DFT results

| Compound | Symmetry | Case | Theory | Remark | Result | experiment |
|---|---|---|---|---|---|---|
| SiGe3O8 | Immm | - | RPBE | - | me* 0.31 m_e | - |
| YVO4 | I41/amd | - | mBJ | - | theoretical Eg 3.84 eV | band gap 3.8 eV |
| Nowotny–Juza LiZnN | - | external pressure of 5 GPa | DFT (LDA) | - | cell volume per atom 8.9 Å3/atom | LiZnN (F-43m) at ambient pressure: volume 9.67 Å³/atom (diffraction) |
| Cs2AgInCl6 double perovskite | Fm-3m | - | MACE-MPA-0 (machine-learned potential) | - | cell volume per atom 30.6 Å3/atom | volume 28.68 Å³/atom (213 K, diffraction) |
| BNO4 | I-4 | - | DFT-PBEsol | - | bulk modulus B0 121 GPa | - |
| Ti2CGe MAX phase | P63/mmc | - | DFT (LDA) | - | E_form -0.92 eV per atom | - |
| NbIr3 intermetallic | Pm-3m | - | PET-OMAD-S (machine-learned potential) | - | bulk modulus B0 304 GPa | - |
| pyrite-type RhSe2 | - | - | DFT-PBEsol | doubtful | cell volume per atom 17.9 Å3/atom | volume 17.84 Å³/atom (diffraction) |
| yttrium nickel antimonide YNiSb | F-43m | - | PET-OMAD-S (machine-learned potential) | - | mean κ_lat (T = 300 K) 8.286 W/m-K; Tr(κL)/3 at 300 K with zero isotopic mass variance 8.480 W/m-K | thermal conductivity 2.3 W/(m K) (300 K, lattice part) |
| Al | Fm-3m | at 10 GPa | DFT-PBEsol | - | electronic density of states near the Fermi level (within about 0.2 eV) 0.361 states/eV per atom; mean carrier speed at the Fermi energy 14.62 10⁵ m/s; direction-averaged Drude plasma frequency 12.34 eV; directionally averaged resistivity–mean free path product 5.152 10⁻¹⁶ Ω m² | Al (Fm-3m) at ambient pressure: plasma energy 15.2 eV (from fit of measured dielectric function to free-electron model, optical), product of resistivity and mean free path 7.6 10⁻¹⁶ Ω m² (single crystal, by Fuchs' model, residual resistivity against thickness) |
| MgCu2-type BaPd2 | - | - | rev-vdW-DF2 | - | cell volume per atom 22.0 Å3/atom | - |
| ZnIn2 intermetallic | Fm-3m | - | DFT-PBEsol | - | crystal density 7.125 g/cm³; ⟨dNN⟩ 2.816 Å; lattice parameter along the a axis 6.503 Å; Zn-site bond length averaged over the 8 nearest neighbours 2.816 Å | - |